## Ga<sub>4</sub>P<sub>3</sub>As [#115], biaxial ε<sub>∥</sub> = -1.6%, (001) plane
GW (G₀W₀@PBEsol) results
theoretical band gap E<sub>g</sub>: 1.69 eV
measured: GaP0.75As0.25 (alloy, F-43m): band gap = 2.12 eV (300 K, indirect, single-crystal epitaxial film, optical measurement)

## LaNi<sub>4</sub>Zn [#187]
r²SCAN results
theoretical band gap E<sub>g</sub>: 0.00 eV

## BaCaTi<sub>2</sub>O<sub>6</sub> [#44], biaxial ε<sub>∥</sub> = +2%, (001) plane
DFT-LDA results
theoretical band gap E<sub>g</sub>: 2.11 eV

## HfZr<sub>2</sub>NbO<sub>8</sub> [#25], biaxial ε<sub>∥</sub> = +1.2%, (001) plane
WC results
theoretical band gap E<sub>g</sub>: 0.00 eV

## SnSi3C4 [P3m1], +3% biaxial strain in the (0001) plane, other dimensions held
HSE06@PBE results
theoretical band gap E<sub>g</sub>: 2.13 eV

## Cr<sub>2</sub>HF [#115], under 1.5 GPa
GGA-PBEsol results
remark: not the ground state
theoretical band gap E<sub>g</sub>: 0.00 eV

## RbAuTe<sub>2</sub> [#194], using the RbYTe<sub>2</sub> cell parameters
GGA-PBEsol results
theoretical band gap E<sub>g</sub>: 0.00 eV

## ScGaN2 [P3m1], +1.8% shear strain between [11-20] and [0001]
GGA-PBEsol results
theoretical band gap E<sub>g</sub>: 2.41 eV

## In<sub>3</sub>PAsSb [#44]
PBEsol0 results
theoretical band gap E<sub>g</sub>: 1.00 eV

## Ti2SnO [Cmmm]
GGA-PBE results
theoretical band gap E<sub>g</sub>: 0.00 eV

## In<sub>6</sub>P<sub>5</sub>As [#8], +2% [001] uniaxial strain, lateral dimensions fixed
GGA-PBEsol results
theoretical band gap E<sub>g</sub>: 0.27 eV

## GeSi<sub>3</sub>O<sub>8</sub> [#12], biaxial ε<sub>∥</sub> = +1%, (100) plane
GW (G₀W₀@PBEsol) results
theoretical band gap E<sub>g</sub>: 6.37 eV

## InGaAsP [#6]
HSE03 results
theoretical band gap E<sub>g</sub>: 0.77 eV

## α-Ga2O3 [R-3c], +1.6% biaxial strain in the (0001) plane
HSE06@PBE results
theoretical band gap E<sub>g</sub>: 4.08 eV
measured: unstrained Ga2O3 (α, corundum, R-3c): band gap = 5.1 eV

## HfTiGe2 [Cmmm], +3% uniaxial strain along [010], other dimensions held
GGA-PBEsol results
theoretical band gap E<sub>g</sub>: 0.00 eV

## strontium aluminum niobate [#123]
DFT-LDA results
theoretical band gap E<sub>g</sub>: 0.40 eV

## Hf<sub>3</sub>ZrO<sub>8</sub> [#1], under +4.5% shear between [010] and [001]
r²SCAN results
theoretical band gap E<sub>g</sub>: 4.45 eV

## HfS2 [P-3m1], on the lattice of HfSe2
HSE results
theoretical band gap E<sub>g</sub>: 2.13 eV
measured: unstrained HfS2 (P-3m1): band gap = 1.7 eV

## Sc<sub>3</sub>InAlN<sub>5</sub> [#44]
DFT-LDA results
theoretical band gap E<sub>g</sub>: 0.96 eV

## scandium nitride [#225], using the InN cell parameters
r2SCAN+rVV10 results
theoretical band gap E<sub>g</sub>: 0.46 eV
measured: unstrained ScN (Fm-3m): band gap = 0.9 eV

## PtCu2O4 [I41/a]
GGA-PBEsol results
theoretical band gap E<sub>g</sub>: 0.00 eV

## PbZnTe<sub>2</sub> [#115]
PW91 results
theoretical band gap E<sub>g</sub>: 0.22 eV

## Mg<sub>5</sub>In<sub>3</sub> [#156], using the Cd<sub>5</sub>In<sub>3</sub> cell parameters
GGA-PBEsol results
theoretical band gap E<sub>g</sub>: 0.00 eV

## ZrSSe, freestanding sheet
vdW-DF-C09 results
theoretical band gap E<sub>g</sub>: 0.53 eV

## aluminum chloride [#12], +1.5% (001) biaxial strain, out-of-plane dimension fixed
LDA (VWN) results
theoretical band gap E<sub>g</sub>: 4.86 eV

## GeSi<sub>5</sub>N<sub>8</sub> [#6]
SCAN results
theoretical band gap E<sub>g</sub>: 4.60 eV

## ScGa<sub>2</sub>AlN<sub>4</sub> [#35]
DFT-LDA results
theoretical band gap E<sub>g</sub>: 1.30 eV

## Sc<sub>5</sub>In<sub>3</sub>N<sub>8</sub> [#25], +2.4% uniaxial strain parallel to [010]
GGA-PBE results
theoretical band gap E<sub>g</sub>: 0.95 eV

## GeSSe [#156], biaxial ε<sub>∥</sub> = -1.6%, (0001) plane
WC results
theoretical band gap E<sub>g</sub>: 0.00 eV

## LaTi<sub>2</sub>S<sub>4</sub>I [#123], using the YTi<sub>2</sub>S<sub>4</sub>I cell parameters
r²SCAN results
theoretical band gap E<sub>g</sub>: 0.00 eV

## B-tantalum pentoxide [#15], +2.4% (001) biaxial strain, out-of-plane dimension fixed
r²SCAN results
theoretical band gap E<sub>g</sub>: 3.36 eV
measured: unstrained Ta2O5 (phase not stated): band gap = 4.2 eV (300 K)

## BaCaNb2O6 [P4/mmm]
optB88-vdW results
theoretical band gap E<sub>g</sub>: 0.00 eV